DFT results

K3BC2N2 (No. 44) | r2SCAN+rVV10 | V/N: 18.3 Å3/atom
AgSnSb3Te3 (No. 160) | LDA | total magnetic moment per atom: 0.00 Bohr magnetons per atom
PtB (platinum monoboride) (No. 194) | GGA-PBEsol | total magnetic moment per atom: 0.00 Bohr magnetons per atom
Y2BiThO4 (P4/mmm) | r2SCAN+rVV10, for the best-conducting or the mean polarisation | first plasmon energy E_p (best-conducting or mean polarisation): 2.03 eV
RbBiNb2O7 (Pmc21) | HSE | heat of formation: -2.34 eV/atom
AgSc(SO4)2 (No. 12) | HSE | computed VBM–CBM gap: 5.21 eV
Ca3Mg4Ir3 (No. 229) | a learned potential, Reuss's bound at 300 K, on a structure that the potential relaxed and DFT didn't | Reuss-averaged bulk modulus B_R at 300 K (ML potential): 58.2 GPa
MoReTe2 (No. 6) | r2SCAN+rVV10 | maximum plasma energy ħω_p: 3.29 eV | ω_p,max/ω_p,mid: 8.8
LaInI4 (No. 12) | r2SCAN's bands fitted to HSE06's (with spin-orbit coupling) | HSE06+SOC band gap of the bands used: 1.99 eV
LiNi2FeO4 (No. 119) | r2SCAN+U | total magnetic moment per atom: 0.00 Bohr magnetons per atom
MgRh6P4 (No. 187) | r2SCAN+rVV10, from the optical spectrum | free-carrier plasma frequency ω_p: 2.70 eV
KTaP2O6(P2O7) (No. 19) | r2SCAN, of the electrons alone, at long wavelengths | RI: 1.654 | birefringence: 0.030
Y3Mg4Ru2 (No. 139) | GGA-PBEsol | V/N: 22.2 Å3/atom
BeWN2 (P63mc) | r²SCAN | m*_DOS,e: 7.00 m_0 | effective electron mass m_n* in the direction of lowest mass: 0.63 m_0 | largest principal value of the conduction-band effective mass tensor: 2.54 m_0 | energy separation to the next conduction band at the CBM: 0.48 eV | valence-band DOS effective mass: 0.46 m_0 | smallest principal effective mass of holes: 0.36 m_0
CsSnI2Cl (No. 62) | r2SCAN+rVV10 | m_e*: 0.71 m_0
ZrSi2 (Fddd) | r²SCAN | heat of formation: -0.53 eV/atom; vs lab value: ZrSi2 (orthorhombic, Cmcm): formation enthalpy = -159.4 kJ/mol (298 K)
CsBeF3 (No. 36) | r²SCAN | V/N: 18.3 Å3/atom; vs lab value: CsBeF3 (Pnma): volume = 18.54 Å³/atom (diffraction)
LiWO3(OH)·H2O (P21) | at 0 K, r2SCAN+rVV10 | largest linear electro-optic coefficient at constant strain: 27.64 pm/V | maximum clamped electro-optic figure of merit n³r: 219.5 pm/V | maximum clamped n³r/ε (ε along the applied field): 13.12 pm/V
A15 V3Ir | r²SCAN | resistivity ρ at 300 K: 16.8 μΩ·cm
Sn3SeS2 (No. 143) | r2SCAN, of the electrons alone, at long wavelengths | RI: 3.074 | birefringence: 0.009
BaCu2Si (No. 194) | r2SCAN+rVV10 | flat-surface absorptance averaged over the solar spectrum: 46 % | quasi-static Q_LSPR (−ε_1/ε_2) at 633 nm: 0.48 | spectral reflectance at 633 nm: 58 % | T_vis (daylight, 10 nm thick film): 44 % | difference in %R between polarizations (λ = 633 nm): 28 points | ratio of the second-largest to the largest principal plasma energy: 1
KInTe2 (No. 140) | GGA-PBE | heat of formation: -0.71 eV/atom
Ba4Al3 (No. 176) | a learned potential, which relaxed it where DFT didn't | MLIP-optimized volume: 40.97 Å3/atom | energy of formation from structural optimisation using only a machine-learning force field: -0.122 eV/atom | ΔE_hull from MLFF-only structural relaxation: 103 meV atom⁻¹
SrAu4As2 (No. 166) | r²SCAN | total magnetic moment per atom: 0.00 Bohr magnetons per atom